Simulation summary

HSE predicts that Mo<sub>4</sub>Se<sub>3</sub> [#166] (on the lattice of Bi4Se3) has a largest local magnetic moment (spin contribution) of 2.739 μB.
r²SCAN predicts that Hg<sub>4</sub>BeSeTe<sub>4</sub> [#160] has an average volume per atom of 31.7 Å3/atom.
DD-r²SCANH gives K<sub>2</sub>Na<sub>2</sub>SiCN<sub>4</sub> [#8] a calculated energy gap of 3.66 eV.
In the lab, unstrained AlN (P63mc) shows a volume of 10.43 Å³/atom (diffraction). GGA-PBEsol gives AlN [Fm-3m] (-2.4% biaxial strain in the (001) plane) an average volume per atom of 8.0 Å3/atom.